Computed values

Compound & Symmetry & expt. & Theory & Remark & Result \\
\hline
Co$_{19}$Si$_{8}$B$_{4}$ & C2, monoclinic & - & DFT (r2SCAN) & - & largest atomic moment 1.11 μB; magnetisation 0.61 T; size of the spin polarisation at Fermi level 5 %; lead of parallel spins over the best other order 23 meV per magnetic atom \\
YMoO3 & Pnma & - & r2SCANh & - & largest atomic moment 1.56 μB; magnetisation 0.00 T; lead of parallel spins over the best other order -125 meV per magnetic atom \\
HfMn$_{6}$Sn$_{6}$ & P6/mmm, hexagonal & ordered moment = 2.18 μB (powder, for Mn, 2 K, neutron diffraction) & DFT (r2SCAN) & - & largest atomic moment 3.59 μB; magnetisation 0.00 T; size of the spin polarisation at Fermi level 0.00 %; lead of parallel spins over the best other order -30 meV per magnetic atom \\
Mn3Ge5Br16 & C2/m & - & DFT (r2SCAN) & the magnetic order is undecided & largest atomic moment 4.51 μB; magnetisation 0.08 T; lead of parallel spins over the best other order -1 meV per magnetic atom \\
Ba$_{8}$Sr$_{23}$IrO$_{32}$ & Pmmm, orthorhombic & - & PBE0 & the magnetic order is undecided & largest atomic moment 1.48 μB; magnetisation 0.03 T \\
SrEuO$_{2}$ & R$\bar{3}$m, rhombohedral & - & DFT (r2SCAN) & the magnetic order is undecided & largest atomic moment 6.66 μB; magnetisation 1.22 T; size of the spin polarisation at Fermi level 89 %; lead of parallel spins over the best other order 2 meV per magnetic atom \\
Ca2BiCrO6 & Cmc21 & - & DFT (r2SCAN) & the magnetic order is undecided & largest atomic moment 0.77 μB; magnetisation 0.08 T; lead of parallel spins over the best other order 0.0 meV per magnetic atom \\
Ca$_{15}$Cu$_{16}$CrO$_{32}$ & C2/m, monoclinic & - & r2SCAN+U & the magnetic order is undecided & largest atomic moment 2.53 μB; magnetisation 0.05 T; size of the spin polarisation at Fermi level 1 % \\